formula	space group	system	functional	V/N [Å^3/atom]	measured
Al2PSb	Pmc21	+1% biaxial strain in the (001) plane	PET-OMat-S+D3(BJ) (machine-learned potential)	25	-
InGa2AsSb2	P3m1	-2.4% biaxial strain in the (0001) plane	DFT (r2SCAN)	28	-
Ga2TeS	R3m	-	DFT-PBEsol	21	-
YIr3B2	P6/mmm	-	AM05+U	13	YIr3B2 (C2/m): volume = 13.18 Å³/atom (diffraction)
6H-SiC	P6$_3$mc	at 2.5 gigapascals	DFT-PBEsol	10	SiC (6-layer polytype, P63mc) at ambient pressure: volume = 10.36 Å³/atom (diffraction)
MgSnO$_2$	I4mm	under biaxial strain of +0.5% in the (100) plane	rVV10	18	-
Ba$_3$MgO	Pm-3m	under biaxial strain of -2% in the (001) plane	SevenNet-0 (machine-learned potential)	35	-
LaHfGa$_2$	Cmmm	-	HISS	22	-
zincblende GaN	-	-	hybrid DFT (HSE06)	11	GaN (P63mc): volume = 11.52 Å³/atom (diffraction)
Fr$_2$PBr$_5$	I4mm	-	PET-MAD-S 1.6 (machine-learned potential)	39	-
Pd$_5$Sn	R32	-	MACE-MPA-0 (machine-learned potential)	16	-
K$_2$HfH$_6$	P-62m	-	BLYP	13	-